DFT results

Calculations on Bi11Sc12NbO48 (C2) with r2SCANh yield a theoretical band gap Eg of 2.61 eV.
With DFT-r2SCAN, we obtain for monoclinic MnFeB2 (manganese iron boride) (P2_1/m, No. 11) a theoretical band gap Eg of 0.00 eV.
With DFT-HSE06, we obtain for rankinite (Ca3Si2O7) a theoretical band gap Eg of 6.22 eV.
Calculations on triclinic Sr32HfV7N32 (strontium hafnium vanadium nitride) (P1, No. 1) with HSEsol yield a theoretical band gap Eg of 0.66 eV.
Calculations on cubic NaBaYWO6 (F-43m, No. 216) with DFT-HSE06 yield a theoretical band gap Eg of 3.93 eV.
When Sm4O4Se3 (Amm2) is measured, the optical gap is 1.9 eV (roughly, at an unstated temperature, by diffuse reflectance). Calculations on orthorhombic Sm4O4Se3 (Amm2, No. 38) with DFT-HSE06 (remark: 4f levels left out) yield a theoretical band gap Eg of 2.07 eV.
Calculations on LiCa3SbO6 (R-3c) with DFT-HSE06 yield a theoretical band gap Eg of 5.48 eV.
In experiments on Mg0.5Zn0.5O (alloy), the band gap is 4.5 eV (film, metastable solid solution). With DFT-HSE06, we obtain for orthorhombic MgZnO2 (magnesium zinc oxide) (Pnma, No. 62) a theoretical band gap Eg of 2.98 eV.
Calculations on tetragonal MgB2C2 (I4/mcm, No. 140) with DFT-HSE06 yield a theoretical band gap Eg of 1.51 eV.
Calculations on orthorhombic Ti-Ga-Al compound Ti2Ga3Al (Cmmm, No. 65) with DFT-r2SCAN yield a theoretical band gap Eg of 0.00 eV.
Calculations on orthorhombic Rb2MgO2 (rubidium magnesium oxide) (Ibam, No. 72) with DFT-HSE06 yield a theoretical band gap Eg of 4.11 eV.
Calculations on triclinic K24Ag7LaF48 (potassium silver lanthanum fluoride) (P-1, No. 2) with DFT-HSE06 yield a theoretical band gap Eg of 2.78 eV.